A phosphorus-on-oxygen substitution (next to 1 Zn) in orthorhombic Sr2ZnO3 (No. 71) (1 out of 15) was studied in DFT (r2SCAN), where its net spin moment of the cell equals 1 μB and its largest spin moment on one atom equals 0.365 μB.
Within r2SCAN+SOC, a neutral Sc vacancy in MgSc2In (Pmmm) (32-atom cell) is found to have a density of states within about 0.4 eV of the Fermi level of 0.854 states/eV per atom.
A neutral vacant platinum site (6-fold site) in orthorhombic MnPt3O6 (No. 65) (supercell size: 30 atoms) was studied in r2SCAN+rVV10 (remark: not the ground state), where its net spin moment of the cell equals 11 μB.
Within WC, a film, in (11-20) orientation, of In2CoNiSb2 (roughly 9 Å in thickness, a {110} face of the cubic parent, outermost cobalt substituted with silver) is found to have a work function of 4.18 eV.
Within hybrid DFT (HSE06), the (100) surface plane of tetragonal Y4CS3 (No. 139) (film 8.1 angstroms in thickness) (remark: doubtful: it includes the strain energy of another functional's geometry) is found to have a surface energy of 0.64 J/m².
Within LAK, monoclinic HfSi2O6 (No. 15) is found to have a calculated widest gap near the Fermi level of 6.304 eV and a calculated gap between filled and empty levels of 6.304 eV.
The (100) surface plane of tetragonal CoTi2Ge2 (No. 127) (film 9.1 angstroms in thickness) was studied in DFT (LDA), where its density of states within about 0.2 eV of the Fermi level equals 0.612 states/eV per atom.
An iodine-on-sulfur substitution (site 1 of 3) in trigonal TiPt4S3Se7 (No. 156) (1 out of 9) was studied in BEEF-vdW (remark: doubtful: it includes the strain energy of another functional's geometry), where its substitution energy equals 0.55 eV.
Within SCAN+rVV10, a 2D slab of monoclinic ordered Hf0.5Zr0.5Se0.5Te1.5 (No. 8) (1-layer-thick film) is found to have a calculated band gap of 0.00 eV.
BeHgZn3Te5 (Imm2) was studied in N12 (remark: doubtful: it includes the strain energy of another functional's geometry), where its formation energy equals -0.29 eV per atom.
The (11-20) surface plane of rhombohedral Ti6WO12 (No. 148) (film 9.0 angstroms in thickness) was studied in DFT (r2SCAN), where its surface energy equals 1.16 J/m².
orthorhombic TiAu2Zn2 (No. 63) was studied in r2SCAN+SOC, where its density of states within about 0.2 eV of the Fermi level equals 0.394 states/eV per atom.
Within hybrid DFT (HSE06), orthorhombic BaHSeBr (No. 36) is found to have a calculated band gap of 4.15 eV.
Within rMS-RPBEl, orthorhombic MoPd2 (No. 71) is found to have a calculated band gap of 0.00 eV.
A tantalum-on-zirconium substitution in cubic MgZrAuAg (No. 216) (1 out of 8) was studied in DFT-PBEsol, where its substitution energy equals 1.64 eV.
hexagonal beryllium nitride was studied in r2SCAN+D3(BJ)-ATM, where its volume equals 6.7 Å³ per atom. Experimentally, Be3N2 (Ia-3) has a volume of 6.75 Å³/atom (diffraction).